Computed values

Within DFT-r2SCAN, orthorhombic CoPtSi₂ (Pmc2₁) is found to have a DOS near EF (about ±0.2 eV) of 0.190 states/eV per atom. hexagonal NbAuB (P-62m) was studied in DFT-HSE06, where its DOS near EF (about ±0.2 eV) equals 0.554 states/eV per atom. Within optB88-vdW, WV3N4 (P3m1) is found to have a DOS near EF (about ±0.2 eV) of 0.615 states/eV per atom. Within HSE12s, YV2Ge2 (I4/mmm) is found to have a DOS near EF (about ±0.2 eV) of 0.268 states/eV per atom. hexagonal TiSe (P6₃/mmc) (under uniaxial strain of -1% in the [0001] direction) was studied in DFT-r2SCAN, where its DOS near EF (about ±0.2 eV) equals 0.668 states/eV per atom, its mean Fermi velocity ⟨vF⟩ equals 2.320 10⁵ m/s, its elastic strain energy equals 1.104 meV atom⁻¹ and its uniaxial stress σ (positive in tension) equals -1.811 GPa. Si3C (R3m) was studied in DFT-r2SCAN (remark: doubtful: the k-mesh, or the interpolation on it, may be too coarse), where its DOS near EF (about ±0.2 eV) equals 0.157 states/eV per atom, its mean Fermi velocity ⟨vF⟩ equals 6.329 10⁵ m/s, its polarization-averaged intraband plasma energy equals 3.457 eV, its Drude plasma frequency for light polarized in the basal plane equals 3.722 eV, its free-carrier plasma energy in the c direction equals 2.854 eV and its direction-averaged ρλ equals 27.90 10⁻¹⁶ Ω m². tetragonal Sc₂RuCd₂ (I4/mmm) was studied in DFT-r2SCAN, where its DOS near EF (about ±0.2 eV) equals 0.370 states/eV per atom. SnCdSeTe (P4mm) was studied in DFT-HSE06, where its DOS near EF (about ±0.2 eV) equals 0.120 states/eV per atom. Within DFT-r2SCAN, tetragonal Al₂CTe (P-4m2) is found to have a DOS near EF (about ±0.2 eV) of 0.158 states/eV per atom and a mean Fermi velocity ⟨vF⟩ of 3.708 10⁵ m/s. orthorhombic Cu₃In₄ (Cmmm) was studied in DFT-r2SCAN, where its DOS near EF (about ±0.2 eV) equals 0.303 states/eV per atom. Within DFT-r2SCAN, rhombohedral Sn₃Si₄C₃ (R3m) ((0001) plane strained biaxially by +1%) (remark: doubtful) is found to have a DOS near EF (about ±0.2 eV) of 0.135 states/eV per atom and an elastic strain energy of 1.878 meV atom⁻¹. Within DFT-PBEsol, cubic ScCo₂Sn (Fm-3m) ((001) plane strained biaxially by +3%) is found to have a DOS near EF (about ±0.2 eV) of 0.438 states/eV per atom, a mean Fermi velocity ⟨vF⟩ of 3.607 10⁵ m/s, a degree of spin polarisation around EF of 72.41 %, a largest atomic spin magnetic moment of 0.636 μB, an elastic strain energy of 19.80 meV atom⁻¹ and an average in-plane stress (σxx + σyy)/2 (tensile > 0) of 7.072 GPa. Experimentally, unstrained ScCo2Sn (Fm-3m) has an ordered moment of 0.55 μB (for Co, magnetization at 5 K). Within DFT-HSE06, hexagonal SrPdP (P6₃/mmc) is found to have a DOS near EF (about ±0.2 eV) of 0.296 states/eV per atom. cubic ScZr₃O (Pm-3m) was studied in DFT-HSE06, where its DOS near EF (about ±0.2 eV) equals 0.752 states/eV per atom. tetragonal Ni₂AuIn (P4/mmm) (using the Pd₂AuIn cell parameters) was studied in AM05, where its DOS near EF (about ±0.2 eV) equals 0.479 states/eV per atom and its largest atomic spin magnetic moment equals 0.000 μB. Within DFT-PBEsol, L12 TaCo₃ (Pm-3m) is found to have a DOS near EF (about ±0.2 eV) of 0.956 states/eV per atom and a mean Fermi velocity ⟨vF⟩ of 2.622 10⁵ m/s.